Computed values

| compound | space group | system | theory | remark | result | expt. |
|---|---|---|---|---|---|---|
| GaScBAs3 | P63mc | - | vdW-DF-C09 | - | electronic DOS in a window of about ±0.4 eV centered on the Fermi energy 0.460 states/eV per atom | - |
| SSeSn | R3m, rhombohedral | uniaxial [1-100] strain of -0.8% | GGA-PBEsol | - | lattice constant a 7.460 angstrom; cell length c 18.34 angstrom; volumetric mass density 5.153 g/cm³; mean nearest-neighbor separation 2.618 angstrom; shortest Sn–X distance (X in the first shell) 2.573 angstrom; maximum first-shell Sn–neighbour separation r_max 2.712 angstrom | - |
| zinc-blende aluminum arsenide | - | biaxially strained by -1% in the (001) plane | MACE-MPA-0 (machine-learned potential) | - | volume 23.2 Å3/atom | unstrained AlAs (F-43m): volume = 22.67 Å³/atom (diffraction) |
| LuTaSe4 | P-4m2 | - | GGA-PBEsol | - | formation energy from the elements -0.86 eV/atom | - |
| Ge3Sb2Se3Te3 | C2/m, monoclinic | biaxially strained by +2.4% in the (001) plane | GGA-PBEsol | - | volume 27.1 Å3/atom | - |
| Ag3I2Na3O2 | P-4m2, tetragonal | biaxially strained by +2% in the (001) plane | GGA-PBEsol | - | volume 19.7 Å3/atom | - |
| SrCeH6 | R-3m | +1.12% shear strain between [0001] and [1-100] | GGA-PBEsol | doubtful | electronic DOS in a window of about ±0.2 eV centered on the Fermi energy 0.339 states/eV per atom; spin polarization near the Fermi level 58.06 % | - |
| ordered Cd0.75Hg0.25S0.5Se0.5 | Cm, monoclinic | - | GGA-PBE | - | volume 28.2 Å3/atom | - |
| Si2W2Zr | I4/mmm, tetragonal | - | GGA-PBE | - | electronic DOS in a window of about ±0.2 eV centered on the Fermi energy 0.783 states/eV per atom | - |
| BiNbO6Sn2 | Pmm2, orthorhombic | - | GGA-PBE | - | calculated band gap 1.57 eV | - |
| ordered Sc0.5In0.5N | R-3m, rhombohedral | biaxially strained by -2.4% in the (0001) plane | GGA-PBEsol | - | lattice strain Δd/d0 of the (0001) planes 1.386 % | - |
| CrN4NbW2 | P3m1, trigonal | biaxially strained by +1% in the (0001) plane | r²SCAN | - | calculated band gap 0.00 eV | - |
| delafossite CoO2Pd | R-3m, rhombohedral | uniaxial [11-20] strain of +1.2% | PET-OMAD-S (machine-learned potential) | - | strain energy Es 1.160 meV per atom; applied uniaxial stress (σ > 0 for tension) 3.061 GPa | - |
| ClCr2P | P-4m2, tetragonal | - | r²SCAN | - | max. atomic spin moment ms 3.853 μ_B | - |
| Zr3Ti3Hg2 | R32 | - | PET-OMat-S (machine-learned potential) | - | stiffness matrix element C44 73.67 GPa; ν_VRH 0.261; polycrystalline P-wave velocity 4.727 km/s; transverse elastic wave velocity in the polycrystal 2.687 km/s; Debye temperature ΘD from the average sound velocity 328.4 K | - |
| Al2AsN | Pmn21, orthorhombic | uniaxial [100] strain of +2% | GGA-PBE | - | electronic DOS in a window of about ±0.2 eV centered on the Fermi energy 0.070 states/eV per atom | - |